SrCaNi4F12 (C2/m), -1% biaxial strain in the (001) plane by HSE06 => longest F–neighbour distance in the first coordination sphere 2.033 angstrom, (001) out-of-plane strain 1.056 %
O1-NiO2 (P-3m1) by MS0 (remark: doubtful: it includes the strain energy of another functional's geometry) => E_form -1.0 eV atom⁻¹
Pt3Ag7 (#12), ε_biax = -0.75% in the (001) plane by EAM (force field) => volume per atom 16 Å3/atom
UPd2Si2 (#139), under biaxial strain of +3.6% in the (001) plane, other dimensions fixed by LDA (VWN) => near-Fermi-level density of states (DOS, window half-width ≈ 0.4 eV) 1.698 states/eV per atom, maximum site-projected spin moment 1.962 μB; vs experiment: UPd2Si2 (I4/mmm): ordered moment 2.2 μB (for U, give or take 0.1, at 5 K, by neutron diffraction, on a single crystal)
Cu6TaVTe8 (#115), under biaxial strain of +3% in the (110) plane, other dimensions fixed by r²SCAN => electron effective mass m* 1.32 m₀
Ta2HfS4Te2 (#156) by rev-vdW-DF2 => near-Fermi-level density of states (DOS, window half-width ≈ 0.2 eV) 0.848 states/eV per atom
BeIn2SiN4 (I-42m) by LDA => electron effective mass m* 0.20 m₀
Ti4Rh4Sb3As (#215) by GGA-PBEsol => volume per atom 18 Å3/atom
BaSrNiVO6 (#216) by AM05 => magnetic moment 0.1 Bohr magnetons per atom
FePtNi (#38) by r²SCAN => calculated electronic band gap 0.0 eV
Rh2CuNiAl2 (#63) by PET-OMat-S (machine-learned potential) => E_form -0.3 eV atom⁻¹
Nb4VB6 (#65) by PET-MAD-S 1.6 (machine-learned potential) => E_form -0.8 eV atom⁻¹
B3N2As (Fmm2), on the lattice of B3N2P by r2SCAN+D3(BJ) => near-Fermi-level density of states (DOS, window half-width ≈ 0.2 eV) 0.102 states/eV per atom
Hf2VWNi2Si6 (#8) by r²SCAN => E_form -0.4 eV atom⁻¹
Co2RhAl4 (#166) by r²SCAN => E_form -0.6 eV atom⁻¹
Ca3Ir2O6 (#167), at the lattice parameters of Ca3Co2O6 by r²SCAN => maximum site-projected spin moment 0.000 μB
CuZnO2 (#141) by r2SCAN+D4 => calculated electronic band gap 0.0 eV
CdTe2O5 (C2/c) by GGA-PBEsol => volume per atom 16 Å3/atom
SbNiF6 (#148), at 6 GPa by WC => near-Fermi-level density of states (DOS, window half-width ≈ 0.2 eV) 0.337 states/eV per atom, spin polarization near E_F -64.09 %, maximum site-projected spin moment 1.460 μB
MgZnGa2Al2O8 (#44), ε_biax = -0.5% in the (001) plane by HSE06 => calculated electronic band gap 5.5 eV
Fe3Co2Ni (#164) by revTPSS => magnetic moment 2.1 Bohr magnetons per atom
MoO3 (#63), -1% [100] uniaxial strain by GW (G0W0 from r2SCAN) => calculated lowest direct band-gap energy E_dir 1.604 eV; vs experiment: MoO3 (orthorhombic alpha-MoO3, Pnma): smallest direct gap 3.2 eV (nanostructure, diffuse reflectance spectroscopy)
TeSe3O8 (#6), under uniaxial strain of +2% in the [010] direction, other dimensions fixed by HSE06+BSE => E_b (lowest direct exciton) 0.766 eV, lowest bright exciton energy 4.118 eV, strong-absorption edge at α = 10 × 10⁴ cm⁻¹ 4.017 eV, reflectance at 589 nm 15.30 %, RI at 589 nm 2.285
TaNi7 (#225) by GGA-PBEsol => near-Fermi-level density of states (DOS, window half-width ≈ 0.2 eV) 1.238 states/eV per atom, spin polarization near E_F -30.61 %, maximum site-projected spin moment 0.436 μB
V3PtN (#221) by RPA@r2SCAN (remark: doubtful: it includes the strain energy of another functional's geometry) => E_form -0.8 eV atom⁻¹
TaRuCoGa (F-43m), +1% biaxial strain in the (111) plane by PET-OMat-S (machine-learned potential) => volume per atom 14 Å3/atom
Nb3FeCu (#69) by PET-OMat-S (machine-learned potential) => volume per atom 16 Å3/atom
C4H12Br4FeAs (#216), at 2 GPa by HSE06+D3 (remark: doubtful) => electron effective mass m* 2.30 m₀
Sc2NaAgTe4 (#46) by HSE06 => volume per atom 28 Å3/atom
Cu2HgSc2S5 (#8) by r²SCAN (remark: doubtful) => harmonic average of the effective mass of holes over crystal directions 1.913 m₀
Li2HgGeS2Se2 (#42) by r²SCAN => E_form -0.8 eV atom⁻¹
La2Sc2HfZrPt4 (C222) by HSE06 => near-Fermi-level density of states (DOS, window half-width ≈ 0.2 eV) 0.632 states/eV per atom